Computed values

crystal & symmetry & case & functional & volume [Å3/atom] & experiment \\
\hline
NiAs-type niobium monosulfide & P63/mmc, hexagonal & +1% biaxial strain in the (0001) plane & DFT-r2SCAN & 15.8 & unstrained NbS (P63/mmc): volume = 15.42 Å³/atom (diffraction) \\
ordered Ge0.5Sn2.5N4 & R-3m, rhombohedral & - & DFT-PBE & 13.1 & - \\
RuCoPd2Si8 & P4mm & -3% biaxial strain in the (001) plane & DFT-PBEsol & 14.4 & - \\
Ba3CdF8 & Pm, monoclinic & -1.2% uniaxial strain along [100] & DFT-PBEsol & 16.4 & - \\
ordered LiTa0.5Nb0.5O3 & P4/m, tetragonal & at 6 GPa & MACE-MPA-0 (machine-learned potential) & 11.3 & - \\
CaSnS3 & P4mm & - & DFT-PBEsol & 25.8 & - \\
Sn2C3Si3 & Cm, monoclinic & - & DFT-PBEsol & 15.2 & - \\
Ta2NbSi6 & C222 & - & PET-OMat-S (machine-learned potential) & 14.7 & - \\